Computed values

At the DFT (r2SCAN) level, cubic BAs in F-43m, no. 216 shows an isotropic shear modulus of 137 GPa, an isotropic Young's modulus of 310 GPa, an isotropic Poisson's ratio of 0.133, an elastic constant C11 of 289 GPa, an elastic constant C12 of 66.6 GPa and an elastic constant C13 of 66.6 GPa. Measurements on BAs (F-43m) find a shear modulus of 128 GPa (zinc blende, single crystal, from measured elastic constants), a Young's modulus of 388 GPa (cubic, single crystal), a Poisson's ratio of 0.22 (cubic), a C11 of 285 GPa (zinc blende, single crystal, surface acoustic waves and picosecond ultrasonics) and a C12 of 79.5 GPa (cubic, single crystal, 298 K).
At the revPBE+D3 level, In2SrAs2 in P6_3/mmc, no. 194 shows an isotropic shear modulus of 29.3 GPa, an isotropic Young's modulus of 73.3 GPa, an isotropic Poisson's ratio of 0.248, an elastic constant C11 of 90.2 GPa, an elastic constant C12 of 26.9 GPa and an elastic constant C13 of 28.5 GPa.
At the optB88-vdW level, YbAgGe in P-62m shows an isotropic shear modulus of 30.4 GPa, an isotropic Young's modulus of 79.7 GPa, an isotropic Poisson's ratio of 0.312, an elastic constant C11 of 102 GPa, an elastic constant C12 of 46.6 GPa and an elastic constant C13 of 61.5 GPa. Experiment gives it a C11 of 61.8 GPa (ZrNiAl type, single crystal, 4.2 K, ultrasonic phase comparison).
At the DFT-PBEsol level, hexagonal close-packed Zn shows an isotropic shear modulus of 45.5 GPa, an isotropic Young's modulus of 116 GPa, an isotropic Poisson's ratio of 0.274, an elastic constant C11 of 195 GPa, an elastic constant C12 of 54.1 GPa and an elastic constant C13 of 66.7 GPa. Experimentally, it has a shear modulus of 40 GPa (hcp), a Young's modulus of 105 GPa (298 K), a Poisson's ratio of 0.25 (rolled), a C11 of 161 GPa (hcp), a C12 of 34.2 GPa (single crystal, 298 K, adiabatic) and a C13 of 50.1 GPa (hcp).
At the revPBE level, rutile MnF2 in P42/mnm shows an isotropic shear modulus of 26.5 GPa, an isotropic Young's modulus of 71.1 GPa, an isotropic Poisson's ratio of 0.340, an elastic constant C11 of 87.0 GPa, an elastic constant C12 of 62.8 GPa and an elastic constant C13 of 60.6 GPa. Measurements on it find a shear modulus of 30.8 GPa (rutile, 298 K, Hill average from single-crystal elastic constants, ultrasonic pulse), a Poisson's ratio of 0.349 (rutile, 293 K, Hill average of single-crystal constants, pulse ultrasonic), a C11 of 105 GPa (single crystal, 200 K, ultrasonic velocity), a C12 of 82 GPa (single crystal, 200 K, ultrasonic velocity) and a C13 of 71 GPa (rutile, single crystal, resonance frequency).
According to r2SCAN+rVV10, zinc-blende CdSe in F-43m has an isotropic shear modulus of 14.4 GPa, an isotropic Young's modulus of 39.8 GPa, an isotropic Poisson's ratio of 0.377, an elastic constant C11 of 64.6 GPa, an elastic constant C12 of 48.8 GPa and an elastic constant C13 of 48.8 GPa. In experiments on CdSe (F-43m), the Young's modulus is 53 GPa (film, on GaSb (211)B substrate, nanoindentation). In experiments on CdSe (P63mc), the shear modulus is 15.29 GPa (polycrystal, 295 K, from pulse-echo speeds of sound) and the Poisson's ratio is 0.37.
According to vdW-DF3-opt2, RbTi2(PO4)3 in R-3c has an isotropic shear modulus of 57.6 GPa, an isotropic Young's modulus of 149 GPa, an isotropic Poisson's ratio of 0.290, an elastic constant C11 of 164 GPa, an elastic constant C12 of 66.8 GPa and an elastic constant C13 of 103 GPa.
According to vdW-DF-cx, NaCl-type BaS has an isotropic shear modulus of 25.9 GPa, an isotropic Young's modulus of 65.6 GPa, an isotropic Poisson's ratio of 0.265, an elastic constant C11 of 108 GPa, an elastic constant C12 of 16.1 GPa and an elastic constant C13 of 16.1 GPa.